According to PET-OMat-S+D3(BJ) (machine-learned potential), Al$_{3}$Hg$_{3}$S$_{3}$IBr$_{2}$ in P31m, No. 157 has an incompressibility of 20 GPa.
In the lab, SrAg5 (P6/mmm) shows a volume of 21.29 Å³/atom (diffraction). According to WC, SrAg5 in F-43m has a volume per atom of 20 A^3/atom.
According to rVV10, Ta$_{2}$SnS$_{4}$Se$_{2}$ in C2/m, No. 12 has a min. optical phonon freq. at Γ (imag. as negative) of 13.42 cm^-1.
At the AK13 level, GaMg$_{2}$PN$_{4}$ in Pmn2$_{1}$, No. 31 shows a mean electronic dielectric constant ε$_{∞}$ of 4.082 and a directionally averaged long-wavelength refractive index of 2.020.
At the DFT-HSE06 level, Zr3TiPd2 in Amm2 shows a N(E) within ~0.4 eV of E$_{F}$ of 0.553 states/eV per atom, an arithmetic mean of the Voigt and Reuss shear moduli of 51.45 GPa, a Hill-averaged Young's modulus of 136.8 GPa, a Γ-point frequency of the computational cell's topmost phonon branch of 252.1 cm^-1, an excess enthalpy over a mechanical mixture of I4/mmm Zr$_{2}$Pd and I4/mmm Ti$_{2}$Pd of 30.61 meV atom⁻¹ and a Hill-averaged Poisson ratio of 0.329.
At the MACE-MPA-0 (machine-learned potential) level, Hf$_{2}$Zn$_{2}$S$_{5}$O in P1, No. 1 shows a volume per atom of 20 A^3/atom.
When MoP (P-6m2) is measured, the volume is 14.35 Å³/atom (diffraction). According to DFT-r2SCAN, hexagonal MoP has a volume per atom of 14 A^3/atom.
According to DFT-r2SCAN, Ga$_{2}$Ru in Fddd, No. 70 ((100) in-plane biaxial strain of +1%) has an E(ε) − E(0) of 3.174 meV atom⁻¹ and an average in-plane stress (tensile positive) of 3.572 GPa.
At the rVV10 level, Hf2TiSe6 in P-3m1 (remark: without LO-TO splitting) shows a highest optical phonon frequency at Γ of 255 cm^-1.
According to DFT-r2SCAN, ordered InP$_{0.5}$Sb$_{0.5}$ in Pmn2$_{1}$, No. 31 has a mass per unit volume of 5.262 g cm⁻³, a mean nearest-neighbour (NN) spacing of 2.627 angstrom, a lattice parameter a of 4.385 angstrom, a cell length b of 7.639 angstrom, a cell parameter along the c axis of 7.205 angstrom and an average distance from the In site to its 4 nearest neighbors of 2.703 angstrom.
At the vdW-DF3-opt2 level, Sc$_{2}$SeS$_{2}$ in Fdd2, No. 43 (remark: doubtful: it includes the strain energy of another functional's geometry) shows an enthalpy of formation of -2.0 eV/atom.
At the DFT-r2SCAN level, Mo$_{4}$Ta$_{3}$ in R3m, No. 160 shows a volume per atom of 17 A^3/atom.
According to DFT-r2SCAN, Al$_{8}$Nb$_{3}$Y in R3m, No. 160 has a mass per unit volume of 4.804 g cm⁻³, a mean nearest-neighbour (NN) spacing of 2.715 angstrom, a lattice parameter a of 5.212 angstrom, a cell parameter along the c axis of 25.72 angstrom and an average distance from the Nb site to its 16 nearest neighbors of 3.085 angstrom.
According to DFT-HSE06, MnGe in P213 (remark: doubtful) has a volume per atom of 17 A^3/atom.
Measurements on unstrained Al2MgO4 (cubic spinel, Fd-3m) find a highest zone-centre phonon of 782 cm⁻¹ (single crystal, Raman spectroscopy). According to DFT-PBEsol, Al$_{2}$MgO$_{4}$ spinel in Fd-3m, No. 227 (under uniaxial strain of -1.2% in the [111] direction) (remark: without LO-TO splitting) has a highest optical phonon frequency at Γ of 748 cm^-1.
According to DFT-PBEsol, PoGa2S4 in I4/m has an enthalpy of formation of -0.5 eV/atom.
At the sX-LDA level, Mg$_{3}$ZnS$_{3}$Se in R3m, No. 160 ((11-20) in-plane biaxial strain of +1.5%) shows a calculated VBM–CBM gap of 2.6 eV.
According to DFT-PBEsol, FeCuC5N6O in I4mm (-1.2% biaxial strain in the (001) plane) has a volume per atom of 19 A^3/atom.
According to OFR2, NbAsP in P4/nmm (remark: doubtful: it includes the strain energy of another functional's geometry) has an enthalpy of formation of -0.6 eV/atom.
According to MACE-MPA-0 (machine-learned potential), ordered Ru$_{2}$Ge$_{0.5}$Si$_{0.5}$ in P4/mmm, No. 123 has a min. optical phonon freq. at Γ (imag. as negative) of 46.54 cm^-1.
According to OFR2, Al$_{5}$Ni$_{4}$Pt in P4/mmm, No. 123 has a volume per atom of 12 A^3/atom.
According to HISS, MnFeZn4 in P4/mmm has a calculated VBM–CBM gap of 0.0 eV.
At the DFT-HSE06 level, ZnBa$_{2}$SbO$_{6}$ in Fm-3m, No. 225 (remark: doubtful: it includes the strain energy of another functional's geometry) shows an enthalpy of formation of -1.9 eV/atom.
According to BEEF-vdW, KRh2P2 in I4/mmm has a N(E) within ~0.2 eV of E$_{F}$ of 0.376 states/eV per atom.
At the optB88-vdW level, ScPo in P6$_{3}$/mmc, No. 194 (remark: without LO-TO splitting) shows a highest optical phonon frequency at Γ of 174 cm^-1.
At the DFT-PBEsol level, Ba2MgAl7 in P-4m2 (remark: without LO-TO splitting) shows a highest optical phonon frequency at Γ of 342 cm^-1.
At the Hartree-Fock level, Cd$_{2}$Sb$_{2}$O$_{7}$ in C2/m, No. 12 shows an incompressibility of 99 GPa.
At the DD-r2SCANH level, ClF in P21/c (at 1.5 GPa) shows a calculated VBM–CBM gap of 6.1 eV.
At the vdW-DF-cx level, H$_{3}$F$_{2}$ in P1, No. 1 (pressurized to 3 GPa) shows a calculated smallest direct gap of 8.929 eV.
According to DFT-PBEsol, PbNaCl$_{3}$ in Pm, No. 6 has a min. optical phonon freq. at Γ (imag. as negative) of 28.84 cm^-1, a mean electronic dielectric constant ε$_{∞}$ of 3.079 and a directionally averaged long-wavelength refractive index of 1.755.
At the SevenNet-l3i5 (machine-learned potential) level, Li$_{2}$Cd$_{2}$PBi in R3m, No. 160 shows an enthalpy of formation of -0.3 eV/atom.
According to LAK, SrPdSb in P-6m2 has a N(E) within ~0.2 eV of E$_{F}$ of 0.506 states/eV per atom and an average Fermi velocity of 6.045 10⁵ m/s.